1. Cd2Hg4Se5S (Cm): DFT-PBEsol Hill shear modulus 14.33 GPa, Young's modulus (Voigt–Reuss–Hill average) 39.40 GPa, maximum zone-centre phonon frequency ω_max of the modelled cell 264.2 1/cm, energy relative to the composition-weighted average of CdHg2S3 and CdHg2Se3 in their Cmc21 forms -0.629 meV/atom, Poisson's ratio (Hill) 0.375, v_L (polycrystal) 3.159 km s⁻¹
2. Cd3Zn2SeTe4 (I-4m2): Stillinger-Weber (force field) Hill shear modulus 22.55 GPa, Young's modulus (Voigt–Reuss–Hill average) 58.91 GPa, elastic tensor component C11 81.42 GPa, elastic tensor component C12 30.42 GPa, elastic tensor component C13 39.56 GPa, elastic tensor component C33 74.10 GPa
3. TiPt2O6 (P-31m): DFT-PBEsol Hill shear modulus 108.5 GPa, Young's modulus (Voigt–Reuss–Hill average) 281.3 GPa, elastic tensor component C11 435.1 GPa, elastic tensor component C12 195.4 GPa, elastic tensor component C13 183.1 GPa
4. MgZrIrNi (F-43m): PET-OMat-S (machine-learned potential) Hill shear modulus 40.18 GPa, Young's modulus (Voigt–Reuss–Hill average) 110.5 GPa, elastic tensor component C11 168.9 GPa, elastic tensor component C12 137.1 GPa, elastic tensor component C44 73.35 GPa, Poisson's ratio (Hill) 0.375
5. BeMgSn2Sb4 (I-42m): PET-OMat-S+D3(BJ) (machine-learned potential) Hill shear modulus 21.29 GPa, Young's modulus (Voigt–Reuss–Hill average) 55.14 GPa, elastic tensor component C11 68.45 GPa, elastic tensor component C12 34.99 GPa, elastic tensor component C13 36.05 GPa, elastic tensor component C33 54.60 GPa
6. Ag2Al2Se3Te (C2): PET-OMAD-S (machine-learned potential) Hill shear modulus 16.60 GPa, Young's modulus (Voigt–Reuss–Hill average) 45.26 GPa, maximum zone-centre phonon frequency ω_max of the modelled cell 344.1 1/cm, Poisson's ratio (Hill) 0.363, v_L (polycrystal) 3.863 km s⁻¹, shear sound speed (polycrystalline) 1.792 km s⁻¹
7. Ti3MoSi2 (Cmmm): PET-OMAD-S (machine-learned potential) Hill shear modulus 66.15 GPa, Young's modulus (Voigt–Reuss–Hill average) 173.8 GPa, Poisson's ratio (Hill) 0.314, v_L (polycrystal) 6.609 km s⁻¹, shear sound speed (polycrystalline) 3.441 km s⁻¹, Debye temperature from elastic constants 468.5 K
8. AgAlSe2 (silver aluminum selenide) (P42/m): DFT-PBEsol Hill shear modulus 5.05 GPa, Young's modulus (Voigt–Reuss–Hill average) 13.15 GPa, elastic tensor component C11 16.61 GPa, elastic tensor component C12 5.59 GPa, elastic tensor component C13 4.35 GPa
9. Fe4Pd3Pt (C222): EAM (force field) Hill shear modulus 51.54 GPa, Young's modulus (Voigt–Reuss–Hill average) 141.2 GPa, maximum zone-centre phonon frequency ω_max of the modelled cell 248.5 1/cm, Poisson's ratio (Hill) 0.370, v_L (polycrystal) 4.621 km s⁻¹, shear sound speed (polycrystalline) 2.101 km s⁻¹
10. Cu2HgSiSTe3 (Cm): PET-OMat-S (machine-learned potential) Hill shear modulus 22.32 GPa, Young's modulus (Voigt–Reuss–Hill average) 58.17 GPa, maximum zone-centre phonon frequency ω_max of the modelled cell 426.9 1/cm, Poisson's ratio (Hill) 0.303, v_L (polycrystal) 3.602 km s⁻¹, shear sound speed (polycrystalline) 1.915 km s⁻¹
11. Cu2HgIn2Se5 (Cm): MACE-MPA-0+D3(BJ) (machine-learned potential) Hill shear modulus 15.66 GPa, Young's modulus (Voigt–Reuss–Hill average) 42.99 GPa, Poisson's ratio (Hill) 0.373, v_L (polycrystal) 3.522 km s⁻¹, shear sound speed (polycrystalline) 1.585 km s⁻¹, Debye temperature from elastic constants 181.1 K
12. MgSiO3 (magnesium metasilicate) (Ibam): SevenNet-0 (machine-learned potential) Hill shear modulus 32.80 GPa, Young's modulus (Voigt–Reuss–Hill average) 90.15 GPa, maximum zone-centre phonon frequency ω_max of the modelled cell 1075 1/cm, Poisson's ratio (Hill) 0.374, v_L (polycrystal) 8.389 km s⁻¹, shear sound speed (polycrystalline) 3.762 km s⁻¹ [experimental value: MgSiO3 (Pbca): Poisson's ratio = 0.215 (295 K, Voigt-Reuss-Hill average of measured elastic constants); MgSiO3 (perovskite, Pnma): shear modulus = 177 GPa (298 K, Brillouin scattering), longitudinal speed of sound = 10.94 km/s (298 K, isotropic average), transverse speed of sound = 6.58 km/s (298 K); MgSiO3 (phase not stated): Young's modulus = 90 GPa (ceramic)]
13. Sc2In2GaN5 (R-3m): PET-OMAD-S (machine-learned potential) Hill shear modulus 89.79 GPa, Young's modulus (Voigt–Reuss–Hill average) 232.9 GPa, elastic tensor component C11 353.2 GPa, elastic tensor component C12 137.4 GPa, elastic tensor component C13 94.84 GPa, elastic tensor component C33 359.9 GPa
14. In4B2N4AsP (Cm): DFT-PBEsol Hill shear modulus 60.24 GPa, Young's modulus (Voigt–Reuss–Hill average) 156.8 GPa, Poisson's ratio (Hill) 0.301, v_L (polycrystal) 5.854 km s⁻¹, shear sound speed (polycrystalline) 3.122 km s⁻¹, Debye temperature from elastic constants 426.9 K
15. Cd2GeSiN4 (I-4): MACE-MPA-0+D3(BJ) (machine-learned potential) Hill shear modulus 64.15 GPa, Young's modulus (Voigt–Reuss–Hill average) 169.7 GPa, elastic tensor component C11 240.0 GPa, elastic tensor component C12 137.1 GPa, elastic tensor component C13 135.6 GPa, elastic tensor component C33 167.6 GPa
16. TiAl3N4 (Pm-3m): PET-OMAD-S (machine-learned potential) Hill shear modulus 224.0 GPa, Young's modulus (Voigt–Reuss–Hill average) 521.0 GPa, maximum zone-centre phonon frequency ω_max of the modelled cell 694.4 1/cm, energy relative to the composition-weighted average of AlN and TiN in their Fm-3m forms 141.4 meV/atom, Poisson's ratio (Hill) 0.163, v_L (polycrystal) 11.17 km s⁻¹
17. RbK2P (Fm-3m): PET-MAD-S 1.6 (machine-learned potential) Hill shear modulus 6.78 GPa, Young's modulus (Voigt–Reuss–Hill average) 18.11 GPa, elastic tensor component C11 21.88 GPa, elastic tensor component C12 16.56 GPa, elastic tensor component C44 12.44 GPa, Poisson's ratio (Hill) 0.335
18. LiSeSbS (Pm): PET-OMAD-S (machine-learned potential) Hill shear modulus 14.56 GPa, Young's modulus (Voigt–Reuss–Hill average) 38.97 GPa, Poisson's ratio (Hill) 0.338, v_L (polycrystal) 3.632 km s⁻¹, shear sound speed (polycrystalline) 1.795 km s⁻¹, Debye temperature from elastic constants 214.0 K
19. Zr3C (R-3c): MACE-MPA-0 (machine-learned potential) Hill shear modulus 42.56 GPa, Young's modulus (Voigt–Reuss–Hill average) 114.4 GPa, elastic tensor component C11 175.2 GPa, elastic tensor component C12 92.02 GPa, elastic tensor component C13 91.39 GPa, elastic tensor component C33 202.7 GPa
20. BaSrZnMoO6 (F-43m): DFT (LDA) Hill shear modulus 77.81 GPa, Young's modulus (Voigt–Reuss–Hill average) 201.1 GPa, elastic tensor component C11 249.7 GPa, elastic tensor component C12 116.7 GPa, elastic tensor component C44 86.44 GPa
21. Na2GeN2 (I4/mmm): PET-OMat-S (machine-learned potential) Hill shear modulus 18.01 GPa, Young's modulus (Voigt–Reuss–Hill average) 46.51 GPa, Poisson's ratio (Hill) 0.291
22. Pb3ZnSTe3 (Amm2): DFT-PBEsol Hill shear modulus 17.06 GPa, Young's modulus (Voigt–Reuss–Hill average) 44.21 GPa, Poisson's ratio (Hill) 0.296, v_L (polycrystal) 2.820 km s⁻¹, shear sound speed (polycrystalline) 1.518 km s⁻¹
23. BSi2As (I-42d): DFT-PBEsol Hill shear modulus 84.02 GPa, Young's modulus (Voigt–Reuss–Hill average) 201.5 GPa, elastic tensor component C11 197.8 GPa, elastic tensor component C12 68.33 GPa, elastic tensor component C13 69.83 GPa, elastic tensor component C33 192.2 GPa
24. LaCoAl5 (P4/mmm): MACE-MPA-0 (machine-learned potential) Hill shear modulus 65.14 GPa, Young's modulus (Voigt–Reuss–Hill average) 157.2 GPa, elastic tensor component C11 180.5 GPa, elastic tensor component C12 39.69 GPa, elastic tensor component C13 44.00 GPa, elastic tensor component C33 186.7 GPa
25. ScPt6In (P4/mmm): PET-OMat-S (machine-learned potential) Hill shear modulus 63.85 GPa, Young's modulus (Voigt–Reuss–Hill average) 172.1 GPa, elastic tensor component C11 247.6 GPa, elastic tensor component C12 157.4 GPa, elastic tensor component C13 160.7 GPa, elastic tensor component C33 244.4 GPa
26. CsMgCuSe2 (Cmme): MACE-MPA-0 (machine-learned potential) Hill shear modulus 8.25 GPa, Young's modulus (Voigt–Reuss–Hill average) 20.93 GPa, Poisson's ratio (Hill) 0.269, v_L (polycrystal) 2.521 km s⁻¹, shear sound speed (polycrystalline) 1.417 km s⁻¹, Debye temperature from elastic constants 150.0 K
27. WFe4 (I4/mmm): PET-OMat-S (machine-learned potential) Hill shear modulus 77.51 GPa, Young's modulus (Voigt–Reuss–Hill average) 204.8 GPa, elastic tensor component C11 247.3 GPa, elastic tensor component C12 157.5 GPa, elastic tensor component C13 162.1 GPa, elastic tensor component C33 263.5 GPa
28. YAlO3 (yttrium orthoaluminate) (R32): DFT-PBEsol Hill shear modulus 77.89 GPa, Young's modulus (Voigt–Reuss–Hill average) 204.5 GPa, elastic tensor component C11 322.1 GPa, elastic tensor component C12 154.9 GPa, elastic tensor component C13 122.2 GPa
29. Al4Se3SH4 (P1): rVV10 Hill shear modulus 11.41 GPa, Young's modulus (Voigt–Reuss–Hill average) 28.11 GPa, Poisson's ratio (Hill) 0.232
30. vacancy-ordered double perovskite Cs2ZrBr6 (Fm-3m): DFT-PBEsol Hill shear modulus 6.11 GPa, Young's modulus (Voigt–Reuss–Hill average) 15.50 GPa, elastic tensor component C11 17.11 GPa, elastic tensor component C12 8.19 GPa, elastic tensor component C44 7.54 GPa
31. NbRu5 (Cmmm): SevenNet-l3i5 (machine-learned potential) Hill shear modulus 56.08 GPa, Young's modulus (Voigt–Reuss–Hill average) 157.6 GPa, maximum zone-centre phonon frequency ω_max of the modelled cell 198.1 1/cm, Poisson's ratio (Hill) 0.405, v_L (polycrystal) 5.598 km s⁻¹, shear sound speed (polycrystalline) 2.233 km s⁻¹
32. Ca4MgS5 (Immm): SevenNet-l3i5+D3(BJ) (machine-learned potential) Hill shear modulus 38.00 GPa, Young's modulus (Voigt–Reuss–Hill average) 95.28 GPa, Poisson's ratio (Hill) 0.254, v_L (polycrystal) 6.556 km s⁻¹, shear sound speed (polycrystalline) 3.767 km s⁻¹, Debye temperature from elastic constants 448.7 K